DFT results

r2SCAN gives HfO8Zr3 (No. 1) a volume of 11.3 Å^3/atom.
PET-OMAD-S (machine-learned potential) predicts that As2CdLaLi (No. 156) (+1.5% biaxial strain parallel to (0001), zero out-of-plane strain) has a strain energy Es of 4.161 meV per atom and a half-trace of the in-plane stress tensor (compression negative) of 1.843 GPa.
HSE06 gives In2AlGaS4 (P1) an onset of the high-absorption region (α ≥ 10/μm) of 1.385 eV, a reflectance at 589 nm of 30.37 %, an optical constant n at 589 nm of 3.359, an extinction coefficient at 589 nm of 0.544, an optical constant n at 193 nm of 1.840 and an extinction coefficient at 193 nm of 1.930.
r2SCAN+rVV10 predicts that MoNb2ReS8 (No. 156) has a ΔEf of -1.02 eV/atom.
r2SCAN gives Cu3S4Sb (No. 215) (-3% biaxial strain parallel to (110)) a volume of 20.5 Å^3/atom. When unstrained Cu3S4Sb (I-42m) is measured, the volume is 19.55 Å³/atom (diffraction).
LDA predicts that Ca2Cu6P5 (No. 139) has a density of electronic states g(E) within roughly 0.4 eV on either side of the Fermi level of 0.210 states/eV per atom.
SevenNet-0 (machine-learned potential) gives OTi6 (No. 163) (-2% biaxial strain parallel to (0001)) a volume of 14.9 Å^3/atom. Measurements on unstrained OTi6 (P-31c) find a volume of 15.49 Å³/atom (diffraction).
SevenNet-l3i5 (machine-learned potential) predicts that GdAu6Si2 (P4/mmm) has a lowest q = 0 optical phonon frequency ν_opt (minus sign if imaginary) of 28.81 1/cm.
TM gives GaHf2N (No. 160) a density of electronic states g(E) within roughly 0.2 eV on either side of the Fermi level of 0.344 states/eV per atom and an average vF of 5.280 10⁵ m/s.
PBEsol predicts that Hg3Cd2Te5 (R-3m) has a crystallographic density Dx of 8.951 g/cm^3, a nearest-neighbor distance averaged over all atoms of 2.996 Å, a lattice parameter a of 4.236 Å, a c lattice constant of 52.46 Å and an avg. NN distance at the Cd site (6 neighbors) of 2.990 Å.
PBEsol gives Ni6Pd2SbSn3 (No. 25) (-0.5% [001] uniaxial strain) a calculated VBM–CBM gap of 0.00 eV.
MACE-MPA-0 (machine-learned potential) predicts that TaSbRh6 (P4/mmm) (-1.2% uniaxial strain along [110]) has a volume of 15.0 Å^3/atom.
SCAN gives TiTaO4 (I-4m2) a magnetic moment per atom of 0.14 Bohr magnetons per atom.
r2SCAN gives As6Ga2InSb3 (No. 156) (lattice parameters set to InGa2Al3As6 values) a density of electronic states g(E) within roughly 0.4 eV on either side of the Fermi level of 0.387 states/eV per atom.
r2SCAN gives Co3Pd5 (No. 123) (+3% biaxial strain parallel to (001)) a magnetic moment per atom of 0.98 Bohr magnetons per atom.
r2SCAN+D3(BJ) gives In4SSeTe2 (No. 160) a volume of 31.7 Å^3/atom.